As measured, ZnSe (F-43m) has a volume of 22.55 Å³/atom (diffraction). ZnSe was studied in PET-MAD-S 1.6 (machine-learned potential), where its atomic volume equals 22.7 Å3/atom. In experiments on C (monolayer graphene, P63/mmc), the work function is 4.62 eV (monolayer, photoemission low kinetic energy cutoff). A 2D form of graphite (C) (space group #194) (number of layers: 1) was studied in r2SCAN+rVV10 (remark: doubtful), where its electron work function equals 4.28 eV. A thin film exposing the (100) face of IrO2 (thickness ≈ 11 Å, Se substituted for the outermost O) was studied in r2SCAN+SOC, where its electron work function equals 5.15 eV. Within rVV10, the (001) surface of rock-salt CsCl (space group Fm-3m) (10.6 Å film) (remark: doubtful: it includes the strain energy of another functional's geometry) is found to have a surface energy of 0.17 J/m2. A neutral Mn-on-Co antisite in Heusler Co2MnGa (space group Fm-3m) (32-atom cell) was studied in DFT-PBEsol (remark: doubtful), where its DOS within ~0.4 eV of E_F equals 0.626 states/eV per atom, its spin polarisation of the electronic states near the Fermi level equals 56.81 %, its cell spin magnetic moment equals 30.64 Bohr magnetons and its largest atomic spin magnetic moment equals 2.598 Bohr magnetons. Within r2SCAN+D3(BJ), a neutral Se vacancy in W2S3Se (space group #164) (36-atom host supercell) is found to have an average displacement of first-nearest-neighbor atoms away from the defect site of -0.068 Å and a max. displacement of host atoms of 0.077 Å. Al incorporated on the Si sublattice (next to 5 Si and 5 W) in MoW3Si8 (space group #47) (1/16 substitution) was studied in DFT-PBE, where its DOS within ~0.4 eV of E_F equals 0.179 states/eV per atom. A 2D form of antimonselite (Sb2Se3) (number of layers: 1) was studied in PET-MAD-S 1.6+D3(BJ) (machine-learned potential), where its cleaving energy equals 0.44 J/m2. GaScO3 (space group #155) was studied in DFT-PBEsol (remark: doubtful), where its hole eff. mass (directional harmonic avg.) equals 1.394 m_e. Within PBE+D3, the Cu3InO2(0001) surface (space group #166) (9.7 Å thick film) (remark: doubtful: it includes the strain energy of another functional's geometry) is found to have a surface energy of 0.44 J/m2. A sheet of CuSb4AlTe8 (space group C2/m) (2 layers) was studied in rev-vdW-DF2, where its electron work function equals 4.56 eV. Within DFT-PBEsol, a neutral Fe-on-Pd antisite in L12 FePd3 (32-atom host supercell) is found to have an average displacement of first-nearest-neighbor atoms away from the defect site of -0.032 Å and a max. displacement of host atoms of 0.046 Å. the SnHfO4(010) surface (space group #30) (4.9 Å thick film) was studied in DFT-PBE, where its surface energy equals 1.65 J/m2. Within HSE06@PBE, a thin film exposing the (10-10) face of GaAs (thickness ≈ 10 Å, N substituted for the outermost As) is found to have a calculated VBM–CBM gap of 0.61 eV. Within DFT-PBEsol, a neutral Ge-on-Si antisite in Ge5Si (space group #44) (biaxial ε_∥ = -0.75% on (001), 54 atoms/cell) is found to have an average displacement of first-nearest-neighbor atoms away from the defect site of 0.037 Å and a max. displacement of host atoms of 0.038 Å. Within HSEsol, a thin film exposing the (11-20) face of CdSiAs2 (approximately 8 Å thick, indexed in the ordered unit cell, with Bi on the outermost As sites) is found to have an electron affinity of 4.13 eV.